Computed values

Calculations on fluorite UO2 with BEEF-vdW yield a C33 of 344 GPa, a C44 of 57.8 GPa and a C66 of 57.8 GPa. In experiments on UO2 (Fm-3m), the C44 is 62 GPa (fluorite, single crystal, 298 K). Calculations on orthorhombic CdSb (Pbca) with AM05 yield a C33 of 71.0 GPa, a C44 of 13.4 GPa and a C66 of 21.0 GPa. With optB88-vdW, we obtain for NZP-type RbTi2(PO4)3 a C33 of 225 GPa, a C44 of 80.9 GPa and a C66 of 48.7 GPa. Calculations on osbornite (TiN) with rVV10 yield a C33 of 561 GPa, a C44 of 158 GPa and a C66 of 158 GPa. Measurements on it find a C44 of 163 GPa (cubic). With r2SCAN+rVV10, we obtain for cyanospinel K2Hg(CN)4 a C33 of 23.2 GPa, a C44 of 1.5 GPa and a C66 of 1.5 GPa. With r2SCAN0, we obtain for face-centered cubic Rh a C33 of 501 GPa, a C44 of 224 GPa and a C66 of 224 GPa. In experiments on it, the C44 is 184 GPa (single crystal). With rev-vdW-DF2, we obtain for tetragonal TlInSe2 (I4/mcm) a C33 of 75.1 GPa, a C44 of 12.7 GPa and a C66 of 11.8 GPa. Experiment gives TlInSe2 (I4/mcm) a C33 of 83.54 GPa (single crystal, ultrasonic pulse-echo overlap), a C44 of 11.88 GPa (single crystal, ultrasonic pulse-echo overlap) and a C66 of 11.24 GPa (single crystal, ultrasonic pulse-echo overlap). Calculations on hcp Sc (P63/mmc) with PBE+D3 yield a C33 of 108 GPa, a C44 of 32.8 GPa and a C66 of 34.5 GPa. Measurements on it find a C33 of 107 GPa (hexagonal, single crystal, 298 K), a C44 of 27.7 GPa (295 K, measured values compiled by Hearmon) and a C66 of 29.8 GPa (hcp, 300 K). Calculations on orthorhombic Rb2CuCl4 (Cmce) with MS2 yield a C33 of 27.1 GPa, a C44 of 13.4 GPa and a C66 of 5.5 GPa. With B3LYP, we obtain for rock-salt SmTe (Fm-3m) (4f electrons in the valence) a C33 of 73.4 GPa, a C44 of 16.6 GPa and a C66 of 16.6 GPa. Calculations on HfB2O5 (P21/c) with vdW-DF3-opt2 yield a C33 of 443 GPa, a C44 of 152 GPa and a C66 of 134 GPa. Calculations on face-centered cubic Pt with revTPSS yield a C33 of 357 GPa, a C44 of 77.6 GPa and a C66 of 77.6 GPa. In the lab, it shows a C44 of 76.5 GPa (fcc). Calculations on zincblende InAs with SCAN yield a C33 of 82.1 GPa, a C44 of 38.1 GPa and a C66 of 38.1 GPa. In experiments on it, the C44 is 39.59 GPa. Calculations on Mn3Al2Si3O12 (Ia-3d) with DFT-r2SCAN yield a C33 of 307 GPa, a C44 of 91.5 GPa and a C66 of 91.5 GPa. Measurements on it find a C44 of 95.2 GPa (spessartite, garnet, single crystal, 298 K, 95 mol% spessartite). With LAK, we obtain for zincblende InP a C33 of 97.9 GPa, a C44 of 47.4 GPa and a C66 of 47.4 GPa. Measurements on it find a C44 of 45.6 GPa (298 K). Calculations on CaF2 (Fm-3m) with BLYP yield a C33 of 151 GPa, a C44 of 27.8 GPa and a C66 of 27.8 GPa. Experimentally, it has a C44 of 34.7 GPa (cubic, single crystal, 298 K) and a C66 of 33.8 GPa (fluorite, single crystal).